Simulation summary

Ag2TlBiCl6 (silver thallium bismuth chloride) (R3) (+1% equibiaxial strain in (0001)) was studied in r2SCAN+SOC, where its calculated direct band gap equals 2.047 eV.

Within HSE06+D3(BJ), VCu2TeS3 (Cm) (+1.5% equibiaxial strain in (001)) is found to have an electronic density of states near the Fermi level (within about 0.2 eV) of 0.339 states/eV per atom, a strain-induced change in total energy of 2.688 meV atom⁻¹ and a mean in-plane stress σ_∥ (positive = tensile) of 1.384 GPa.

Within HSE12s+SOC, Ba3SnS4 (Pmm2) (remark: without LO-TO splitting) is found to have a highest-frequency Γ mode without LO–TO splitting of 248 cm-1.

Zr6ZnSn intermetallic (Pm-3) was studied in r2SCAN, where its density equals 7.031 g/cm3, its average nearest-neighbor distance equals 2.828 Å, its lattice parameter along the a axis equals 5.569 Å and its mean Zn-site bond distance (CN = 12) equals 3.102 Å.

PbSe (P63/mmc) was studied in HSE12, where its calculated direct band gap equals 0.157 eV. In experiments on PbSe (rocksalt, Fm-3m), the smallest direct gap is 0.29 eV (300 K, direct).

Within DSH, Ge2BO3Br (P321) is found to have a calculated band gap E_g of 4.50 eV.

Within DD-RSH-CAM, KLi2F3 (potassium lithium fluoride) (Immm) is found to have a calculated band gap E_g of 13.88 eV.

Within PBEsol, NbRu3Co2 intermetallic (P-6m2) is found to have a formation energy from the elements of 0.17 eV atom⁻¹.

Cu2ZnSnS4 (copper zinc tin sulfide) (P-42m) (-2.4% equibiaxial strain in (001)) was studied in r2SCAN, where its volume per atom equals 19.4 Å^3/atom. In experiments on unstrained Cu2ZnSnS4 (I-4), the volume is 20.02 Å³/atom (293 K, diffraction).

ZnPb3SeTe3 (Amm2) was studied in LDA, where its calculated band gap E_g equals 0.36 eV.

Within HSEsol, MnCuGa intermetallic (P63/mmc) ((11-20) plane strained biaxially by +2.4%, remaining dimensions unchanged) is found to have an electronic density of states near the Fermi level (within about 0.2 eV) of 0.312 states/eV per atom, a near-E_F spin polarization of -28.66 % and a maximum site-projected spin moment of 4.239 μB.

Within r2SCAN, CaF2 (Fm-3m) is found to have a volume per atom of 13.4 Å^3/atom. In experiments on it, the volume is 13.58 Å³/atom (diffraction).

CoAg5 (Cmmm) was studied in r2SCAN (remark: not the ground state; doubtful), where its near-E_F spin polarization equals -13.20 %.

Within LDA (VWN), Mn2CrSn intermetallic (F-43m) is found to have a net magnetization of 2.18 μB per atom.

Ba2HfSe4 (I4/mmm) (+1.5% biaxial strain in the (001) plane) was studied in HSE06, where its volume per atom equals 31.9 Å^3/atom.

LaRh2Zn3 intermetallic (P6/mmm) was studied in HSEsol, where its electronic density of states near the Fermi level (within about 0.4 eV) equals 0.389 states/eV per atom.

Within PET-OMat-S (machine-learned potential), RbAg3Te2 (P-3m1) is found to have a formation energy from the elements of -0.38 eV atom⁻¹.

LiMgHgSb (F-43m) was studied in WC, where its calculated direct band gap equals 0.153 eV.

Cr6PdPtN2 (chromium palladium platinum nitride) (Fm-3m) was studied in r2SCAN+rVV10, where its calculated band gap E_g equals 0.00 eV.

Within r2SCAN, MgZrIrIn intermetallic (F-43m) (+3% [110] uniaxial strain, lateral dimensions fixed) is found to have an average nearest-neighbor distance of 2.848 Å, a minimum first-shell coordination distance d_min of Ir of 2.839 Å and a d_max from Ir to its first coordination shell of 2.931 Å.

Within HSE06, In2MgSeS2Te (P1) is found to have a calculated band gap E_g of 2.20 eV.

PdB (palladium boride) (Cmcm) was studied in PBEsol, where its electronic density of states near the Fermi level (within about 0.2 eV) equals 0.332 states/eV per atom and its avg. Fermi velocity v_F equals 5.471 10⁵ m/s.

Within PBEsol, ordered AlP0.25As0.75 (Pmm2) (under uniaxial strain of -3% in the [001] direction) is found to have a lowest zone-centre optic mode frequency (negative when imaginary) of 86.15 cm-1, a κ_l,avg (300 K) of 42.39 W/m·K and an orientation-averaged phonon thermal conductivity at 300 K for isotopically pure material of 42.39 W/m·K.

SnCd3SeTe3 (R3m) was studied in r2SCAN+D3(BJ), where its hole eff. mass (directional harmonic avg.) equals 0.475 m₀.

Ga7PSb6 (I-4m2) was studied in SevenNet-0 (machine-learned potential), where its lowest zone-centre optic mode frequency (negative when imaginary) equals 29.36 cm-1.

LuCdPO (R-3m) was studied in r2SCAN, where its m_e* equals 0.29 m₀.

Within r2SCAN, Cu2O (copper oxide) (Pn-3m) (+2.25% [111] uniaxial strain, lateral dimensions fixed) is found to have an average nearest-neighbor distance of 1.852 Å, a minimum first-shell coordination distance d_min of Cu of 1.852 Å and a d_max from Cu to its first coordination shell of 1.855 Å.

Ti2SiO6 (P-31m) was studied in r2SCAN, where its formation energy from the elements equals -2.97 eV atom⁻¹.

Within HSE06, TiPdNiSi (titanium palladium nickel silicide) (F-43m) is found to have a calculated band gap E_g of 0.00 eV.

InAlO3 (indium aluminum oxide) (R3m) was studied in PBEsol, where its B_0 equals 197 GPa.

Within r2SCAN, CaO2 (calcium oxide) (C2/c) (under uniaxial strain of +3% in the [010] direction) (remark: without LO-TO splitting) is found to have a highest-frequency Γ mode without LO–TO splitting of 891 cm-1.

Within PET-OMat-S (machine-learned potential), BaGa2Te4 (Cccm) (on the lattice of SrGa2Te4) is found to have a lowest zone-centre optic mode frequency (negative when imaginary) of 23.22 cm-1.